Computed values

We ran DFT (r2SCAN) on PbB2Se2S2 (C2) and found that its mean distance from Se to its 2 nearest neighbours is 2.078 Å and its mean distance from S to its 2 nearest neighbours is 1.924 Å.
We ran EAM (force field) on CoTi2 (I4/mmm, no. 139) and found that its volume is 15 Å³/atom. Experiment gives CoTi2 (Fd-3m) a volume of 12.70 Å³/atom (diffraction).
When Bi2SnCdK2 (P3m1, no. 156) is calculated with PET-MAD-S 1.6 (machine-learned potential) (remark: without LO-TO splitting), the highest zone-center phonon frequency is 147 cm-1.
When Co2CaSi2 (I4/mmm, no. 139) (+2.4% biaxial strain in the (001) plane, other dimensions held) is calculated with DFT-PBEsol, the density of states within about 0.2 eV of the Fermi level is 0.517 states/eV per atom, the energy relative to the unstrained cell is 16.33 meV/atom and the mean in-plane stress, positive in tension is 6.948 GPa.
When β-Si3N4 (P6_3/m, no. 176) (-1% uniaxial strain along [0001]) is calculated with SG4, the volume is 10 Å³/atom. When unstrained Si3N4 (P63/m) is measured, the volume is 10.39 Å³/atom (150 K, diffraction).
When TiCdLiNaO4 (I-4, no. 82) (+3% biaxial strain in the (001) plane, other dimensions held) is calculated with DFT (r2SCAN), the lowest optical phonon at the zone centre (negative if imaginary) is 137.9 cm⁻¹, the mean electronic relative permittivity is 3.322, the long-wavelength refractive index (mean over directions) is 1.823 and the birefringence (extraordinary less ordinary index) is 0.046.
When anti-ThCr2Si2-type BiLa2O2 (+1.6% biaxial strain in the (001) plane, other dimensions held) is calculated with SevenNet-l3i5 (machine-learned potential), the energy relative to the unstrained cell is 5.151 meV/atom and the mean in-plane stress, positive in tension is 2.092 GPa.
We ran DFT-PBEsol on TaW2 (Cmcm, no. 63) (remark: without LO-TO splitting) and found that its highest zone-center phonon frequency is 215 cm-1.
We ran rMS-RPBEl on Ca2ScRuO6 (Fm-3m) (remark: not the ground state) and found that its net magnetic moment is 0.3 μB/atom.
When Mn2BaSbAs (I4mm, no. 107) is calculated with hybrid DFT (HSE06) (remark: not the ground state; doubtful: it relaxed to a cell whose proportions differ from the given one's by over 8%), the net magnetic moment is 2.0 μB/atom.
We ran DFT (r2SCAN) on NiIrLa (Imma, no. 74) and found that its density of states within about 0.2 eV of the Fermi level is 0.658 states/eV per atom, its Drude plasma energy (mean over directions) is 3.475 eV and its resistivity times mean free path, ρλ (mean over directions) is 14.85 10⁻¹⁶ Ω m².
We ran hybrid DFT (HSE06) on Hg4OTe3 (P3m1, no. 156) and found that its formation energy is -0.1 eV/atom.